DFT results

When orthorhombic strontium lead oxide (Sr2PbO4) [Pbam] is calculated with HSE06 hybrid DFT, the average volume per atom is 16 Å3/atom. Experiment gives it a volume of 15.47 Å³/atom (diffraction). We ran GGA-PBEsol on SrCa3Ni4(SO4)8 [C2] and found that its average volume per atom is 12 Å3/atom. We ran HSEsol on tetragonal bismuth nickel oxide (Bi2NiO6) [P42/mnm] and found that its average volume per atom is 12 Å3/atom. We ran r2SCAN meta-GGA on monoclinic cadmium rhenium oxide (Cd3ReO6) [P21/c] and found that its average volume per atom is 12 Å3/atom. We ran r²SCAN+rVV10 on orthorhombic Hf4BN2 [Cmcm] and found that its average volume per atom is 14 Å3/atom. We ran r²SCAN+U on Ca3FeAlHf2SiO12 [I-42d] and found that its average volume per atom is 12 Å3/atom. When orthorhombic SiSe [Cmc21] is calculated with HSE06+D3, the average volume per atom is 23 Å3/atom. We ran r²SCAN+rVV10 on A15 Ta3Au and found that its average volume per atom is 18 Å3/atom. As measured, Ta3Au (Pm-3n) has a volume of 17.78 Å³/atom (diffraction). We ran r²SCAN+rVV10 on Sc2Ti2O7 [I-4] and found that its average volume per atom is 11 Å3/atom. We ran r2SCAN meta-GGA on triclinic zinc vanadium oxide (Zn2V2O7) [P-1] and found that its average volume per atom is 12 Å3/atom. As measured, Zn2V2O7 (C2/m) has a volume of 12.71 Å³/atom (diffraction). When orthorhombic intermetallic Sm2Cu2Tl [Cmmm] is calculated with r2SCAN meta-GGA, the average volume per atom is 22 Å3/atom. We ran HSE06 hybrid DFT on triclinic Sr3MgGa8(SeO3)16 [P1] and found that its average volume per atom is 14 Å3/atom.